At the PET-OMat-S+D3(BJ) (machine-learned potential) level, α-vanadium(V) oxide shows a volume of 13.0 Å³/atom. As measured, it has a volume of 12.91 Å³/atom (diffraction).

At the DFT-LDA level, B1 magnesium selenide (remark: doubtful: it includes the strain energy of another functional's geometry) shows an energy relative to the zinc blende structure of -57.14 meV/atom.

At the DFT (PBEsol) level, Ca4NSbBr2 (I-4m2) shows an energy of formation of -1.35 eV/atom.

At the DFT (PBE) level, IrRu (P-6m2) (-2.4% (0001) biaxial strain) (remark: doubtful) shows an energy relative to the unstrained cell of 36.06 meV/atom.

According to DFT (PBEsol), HfO8Si2Zr (Pm) (fixed HfZrTi2O8 cell) has a calculated smallest direct gap of 4.280 eV.

According to PET-OMat-S (machine-learned potential), CNbW (P3m1) has a volume of 13.4 Å³/atom.

According to r2SCAN meta-GGA, TaW (P2/m) (+0.5% uniaxial strain along [100]) has a lattice constant a of 2.829 Å, a lattice constant b of 4.555 Å, a lattice constant c of 10.48 Å, a density of 18.00 g/cm³, a mean distance to the nearest neighbour of 2.748 Å and a shortest distance from Ta to its first shell of neighbours of 2.739 Å.

According to MACE-MPA-0 (machine-learned potential), AlB2-type hafnium diboride (+0.8% (0001) biaxial strain) (remark: without LO-TO splitting) has a top optical phonon of 702 cm-1.

According to r2SCAN meta-GGA, AsGa2N (Cm) (-0.5% (001) biaxial strain) has a density of states within about 0.4 eV of the Fermi level of 0.056 states/eV per atom, an energy relative to the unstrained cell of 0.523 meV/atom and a mean in-plane stress, positive in tension of -0.964 GPa.

At the r2SCAN meta-GGA level, germanium monosulfide (GeS) (R3m) (+1.5% (0001) biaxial strain, out-of-plane dimension fixed) (remark: doubtful: it relaxed to a cell whose proportions differ from the given one's by over 8%) shows an energy relative to the unstrained cell of 3.667 meV/atom and a mean in-plane stress, positive in tension of 1.897 GPa.

At the DFT (PBE) level, GePb2S3 (P-3m1) (+1.2% (0001) biaxial strain) shows a calculated smallest direct gap of 0.321 eV.

At the r2SCAN meta-GGA level, Au2GaLi4Pb (R3m) shows a density of states within about 0.2 eV of the Fermi level of 0.278 states/eV per atom.

According to rev-vdW-DF2, VSn2S6 (P-3m1) (-1.5% uniaxial strain along [0001]) has a net moment of 0.11 μB/atom.

According to PBE+D3(BJ), ordered CdS0.5Se0.5 (R3m) has a volume of 27.1 Å³/atom.

At the MACE-MPA-0 (machine-learned potential) level, half-Heusler LuNiSb (F-43m) (+1.2% biaxial strain in the (111) plane) (remark: without LO-TO splitting) shows a top optical phonon of 184 cm-1.

According to DFT (PBEsol), silica (SiO2) (P6422) has a calculated smallest direct gap of 5.804 eV. In experiments on SiO2 (P42/mnm), the optical gap is 8.75 eV (single crystal, 290 K, optical absorption threshold).